Calculated properties

[PBEsol+D4] H3SBr in R3m, +1.5% uniaxial strain along [1-100]: lowest optical phonon at the zone centre (negative if imaginary) = 115.3 cm⁻¹
[PET-OMAD-S (machine-learned potential)] Sc4S2TeSeH4 in C2/m: shear modulus (Hill average) = 68.20 GPa, Young's modulus (Hill average) = 167.1 GPa, Poisson's ratio (Hill average) = 0.225, longitudinal speed of sound in a polycrystal = 6.431 km/s, transverse speed of sound in a polycrystal = 3.831 km/s, elastic Debye temperature = 529.8 K
[PET-OMAD-S (machine-learned potential)] K4CdN2 in R-3m: elastic constant C44 = 11.33 GPa, Poisson's ratio (Hill average) = 0.311, longitudinal speed of sound in a polycrystal = 3.607 km/s, transverse speed of sound in a polycrystal = 1.890 km/s, elastic Debye temperature = 216.5 K
[PET-OMat-S (machine-learned potential)] NaAg2BiBrCl5 in P1: shear modulus (Hill average) = 5.31 GPa, Young's modulus (Hill average) = 14.57 GPa, highest zone-centre vibration of the computed cell = 234.8 cm⁻¹, energy of mixing from NaAg2BiBr6 and NaAg2BiCl6 in the R3 structure = 0.532 meV/atom, Poisson's ratio (Hill average) = 0.370, longitudinal speed of sound in a polycrystal = 2.490 km/s
[BEEF-vdW] SnSe2 in R-3m, on the lattice of ZrSe2 (remark: without LO-TO splitting): highest zone-center phonon = 247 cm⁻¹
[hybrid DFT (HSE06)] PbO in Pnma, -3% biaxial strain in the (100) plane, other dimensions held: theoretical band gap = 2.35 eV; vs measured: unstrained PbO (phase not stated): band gap = 2.0 eV (indirect)
[DFT (r2SCAN)] HfGe in Cmcm (remark: doubtful): mean Fermi velocity = 4.338 10⁵ m/s
[hybrid DFT (HSE06)] LaTiRh2Zn in I-4m2, on the lattice of LaTiPt2Zn: density of states within about 0.2 eV of the Fermi level = 0.527 states/eV per atom
[DFT-PBEsol] BeMg2Zn2Te5 in R3m: electron effective mass = 0.13 electron masses
[DFT-PBEsol] Hg4SSe2Te in R3m: formation energy = -0.17 eV per atom
[PET-OMat-S (machine-learned potential)] Ti2V3Mn in R-3m: lowest optical phonon at the zone centre (negative if imaginary) = 143.3 cm⁻¹
[r²SCAN+D3(BJ)] SiS2 in P2_1/c (remark: without LO-TO splitting): highest zone-center phonon = 606 cm⁻¹; vs measured: SiS2 (bulk chain structure of edge-sharing tetrahedra, Ibam): highest zone-centre phonon = 630 cm⁻¹ (Raman)
[MACE-MPA-0 (machine-learned potential)] Zr2Ti2PbP in I4mm: bulk modulus = 136 GPa
[DFT (LDA)] VGaF6 in R-3 (remark: doubtful: it relaxed to a cell whose proportions differ from the given one's by over 8%): magnetic moment = 0.25 μB per atom
[PBEsol+D3] trigonal Se in P3_121 (remark: doubtful: it relaxed to a cell whose proportions differ from the given one's by over 8%): volume = 23.0 Å³ per atom; vs measured: volume = 27.26 Å³/atom (diffraction)
[DFT (r2SCAN)] Ti3Si4C7 in R3m, -2% biaxial strain in the (10-10) plane: lowest optical phonon at the zone centre (negative if imaginary) = 36.33 cm⁻¹, mean electronic relative permittivity = 11.06, long-wavelength refractive index (mean over directions) = 3.326